We ran a Pourbaix diagram (r2SCAN, with tabulated energies of ions and oxides) on BiPt6O8 (space group Pm-3) and found that its atomic fraction lost to dissolution or gas evolution at pH 1 and 0.8 V (excluding O and H) is 14 %, its Pilling–Bedworth ratio for the O-containing solids formed at pH 1 and 0.8 V is 0.0 and its Pourbaix decomposition energy at pH 1 and 0.8 V is 0.21 eV/atom.